DFT results

With DFT (r2SCAN), we obtain for a neutral C vacancy (site 4 of 5) in Hf2Zr2MoC5 (space group R3m) (30-atom cell) an average nearest-neighbor outward relaxation at the defect site of 0.188 Å and a displacement d_max of the most displaced host atom of 0.295 Å.

With PET-MAD-S 1.6 (machine-learned potential), we obtain for the (001) surface plane of O₄WZn₂ (space group C2/c, no. 15) (8.7 Å film) (remark: doubtful: the cells may differ in a second way, such as a distortion that only some of them made, so their differences needn't come from the stated change) a surface energy γ of 0.77 J/m2.

With r²SCAN+SOC, we obtain for Ir3Cu2 (space group R-3m) (remark: doubtful: it includes the strain energy of another functional's geometry) a formation energy of 0.07 eV per atom.

With hybrid DFT (HSE06), we obtain for the Sn_Al defect (site 1 of 2) in Al₂NbO₈Ta (space group Cm, no. 8) (1 in 8) a calculated E_gap (HOMO-LUMO) of 0.000 eV.

With DFT (r2SCAN), we obtain for Cs₂GeSe₄ (space group P1̄, no. 2) an a-axis length of 7.744 Å, a unit cell dimension b of 8.660 Å and a c-axis length of 9.814 Å.

Calculations on a neutral Pd-on-Mg antisite in MgTi2Pd4Zn (space group R-3m) (32-atom cell) with DFT (r2SCAN) yield a D(E) averaged from about 0.4 eV below to about 0.4 eV above E_F of 0.789 states/eV per atom.

Calculations on the neutral Vac_O defect (4-fold site) in Bi₂FInO₄ (space group C2/m, no. 12) (24-atom cell, from the pure elements) with DFT (LDA) (remark: doubtful: it includes the strain energy of another functional's geometry) yield a formation enthalpy of 4.19 eV.

Calculations on Pb substituting for Al (site 2 of 3) in TiCu6Al6 (space group C2/m) (1 in 12) with hybrid DFT (HSE06) (remark: doubtful: it includes the strain energy of another functional's geometry) yield a substitution energy of 1.67 eV.

In the lab, Bi2WO6 (Pca21) shows a formation enthalpy of -1441 kJ/mol (oxide-melt solution calorimetry). With DFT (r2SCAN), we obtain for bismuth tungstate (Bi₂WO₆) (space group C2/m, no. 12) (remark: doubtful: it includes the strain energy of another functional's geometry) a formation energy of -1.84 eV per atom.

With DFT (PBEsol), we obtain for the (110) surface of ScRh4 (space group I4/m) (12.9 Å film) a work function of 4.83 eV.

With DFT (r2SCAN), we obtain for the neutral Vac_Ga defect in AlCuGa₄O₈ (space group F4̄3m, no. 216) (28-atom cell) (remark: doubtful: a missing or small moment may come from starting with too little spin, or none) a D(E) averaged from about 0.4 eV below to about 0.4 eV above E_F of 0.413 states/eV per atom.

Calculations on the (100) surface plane of Ag₂BaIn₂ (space group P4/nmm, no. 129) (7.2 Å film) with WC (remark: doubtful: the cells may differ in a second way, such as a distortion that only some of them made, so their differences needn't come from the stated change) yield a work function of 2.90 eV.

With PBEsol+DMFT, we obtain for Fe₃Ni₄Pt (space group P1̄, no. 2) a largest lasting magnetic moment of any d shell in the paramagnetic regime of 2.349 μB and a max. instantaneous d moment of 2.651 μB.

With TASK, we obtain for the (100) surface plane of FrHgLiSe₂ (space group I4̄m2, no. 119) (4.4 Å film) an electron affinity of 2.32 eV.

Calculations on VNi5 (space group Cmmm) with DFT (PBEsol) yield a formation energy of -0.18 eV per atom.

With DFT (PBEsol), we obtain for Se substituting for Cl (site 2 of 2) in RbCl (space group R3m) (1 in 14) (remark: doubtful: two programs disagree under PBEsol) a highest spin magnetic moment among all atomic sites of 0.747 μB.

With AM05, we obtain for the (100) surface of ScSeS (space group P-1) (14.9 Å film) an electron affinity of 3.55 eV.

Calculations on the In_Ca defect (11-fold site) in Ca₃OSi (space group Imma, no. 74) (1 in 18) with PBEsol+D3(BJ) yield a calculated E_gap (HOMO-LUMO) of 0.000 eV.

With DFT (r2SCAN), we obtain for a free-standing 2D crystal of FMnSe (space group P3m1, no. 156) (4 layers) a net magnetic moment μ of 1.33 Bohr magnetons per atom.

Calculations on the (11-20) surface of YAgOSe (space group R-3m) (3.9 Å film) with r²SCAN+rVV10 yield an E_vac − E_VBM of 5.42 eV.

Calculations on a (110) film of PtPdCu2 (about 8 Å thick) with DFT (PBEsol) yield a work function of 5.33 eV.

With HSEsol, we obtain for titanium monotelluride (TiTe) (space group Pnma, no. 62) a D(E) averaged from about 0.4 eV below to about 0.4 eV above E_F of 0.452 states/eV per atom.

With DFT (r2SCAN), we obtain for the B_C defect (next to 2 Ti and 4 Zr) in C₃Ti₂Zr (space group I4/mmm, no. 139) (1 in 15) a substitution energy of 1.47 eV.

Calculations on the (101̄0) surface plane of B₆Nb₂Y (space group P6/mmm, no. 191) (4.7 Å film) with hybrid DFT (HSE06) yield a work function of 4.86 eV.

With hybrid DFT (HSE06), we obtain for the (110) surface plane of AlLaLu₂O₆ (space group Pmn2₁, no. 31) (9.3 Å film) an electron affinity of 1.44 eV.

With DFT (r2SCAN), we obtain for PdAuSb2 (space group P-3m1) a formation energy of -0.23 eV per atom.

Calculations on the Co_Pt defect in Nb₂PtSi₂ (space group P4/mbm, no. 127) (1 in 6) with HSEsol yield a D(E) averaged from about 0.4 eV below to about 0.4 eV above E_F of 0.391 states/eV per atom.

Calculations on the (100) surface of WMoC (space group Pca21) (9.0 Å film) with DFT (PBEsol) yield a D(E) averaged from about 0.2 eV below to about 0.2 eV above E_F of 0.619 states/eV per atom.

Calculations on BaBi₃ (space group Pm3̄m, no. 221) with PET-OMat-S (machine-learned potential) yield an atomic volume of 34.4 Å^3/atom.

Calculations on the (100) surface plane of AgAlCd₂O₄ (space group I4̄2m, no. 121) (10.1 Å film) with DFT (LDA) (remark: doubtful: it includes the strain energy of another functional's geometry) yield a surface energy γ of 1.38 J/m2.

Calculations on Mn substituting for Li (site 2 of 2) in Li6CoO4 (space group P42/nmc) (4.17% Mn) with DFT (PBEsol) yield a total spin magnetic moment of the cell of 16 μB and a highest spin magnetic moment among all atomic sites of 3.421 μB.

With DFT (PBEsol), we obtain for the (101̄0) surface plane of CoGa₆Ni₂ (space group P3̄m1, no. 164) (13.8 Å film) a work function of 4.45 eV.